At the PET-OMat-S+D3(BJ) (machine-learned potential) level, ZnSrGeS4 in #82 shows a volume of 23.2 Å³ per atom.
According to DFT (PBEsol), Mo2NbTa in #225 has a volume of 16.3 Å³ per atom.
At the DFT (PBEsol) level, Cd3ZnSe2Te2 in R3m shows a volume of 29.5 Å³ per atom.
At the DFT (PBEsol) level, In4Na2ICl5 in #12 shows a volume of 28.6 Å³ per atom.
According to DFT (PBEsol), AuAg2Na3F6 in #12 has a volume of 15.0 Å³ per atom.
According to hybrid DFT (HSE06), Al4GaAsSb4 in #160 ((0001) in-plane biaxial strain of +1.5%) has a volume of 28.7 Å³ per atom.
According to rev-vdW-DF2, rhombohedral BN (uniaxially strained by -3% along [11-20]) has a volume of 8.6 Å³ per atom. As measured, unstrained BN (F-43m) has a volume of 5.91 Å³/atom (diffraction).
At the hybrid DFT (HSE06) level, PtCoCaO6 in #149 shows a volume of 12.1 Å³ per atom.
At the MACE-MPA-0 (machine-learned potential) level, CdNaPO4 in #82 ((100) in-plane biaxial strain of +3%) shows a volume of 16.6 Å³ per atom. Experiment gives unstrained CdNaPO4 (Pna21) a volume of 12.71 Å³/atom (diffraction).
According to PET-OMat-S (machine-learned potential), Co2Al2Ge in C2/m has a volume of 13.6 Å³ per atom.
According to vdW-DF-cx, AlInCl6 in #5 ((001) in-plane biaxial strain of -0.5%) has a volume of 24.6 Å³ per atom.
According to DFT (r2SCAN), Nb2O5 in C2/m (+1% uniaxial strain along [001]) has a volume of 17.5 Å³ per atom. In the lab, unstrained Nb2O5 (C2/m) shows a volume of 14.64 Å³/atom (diffraction).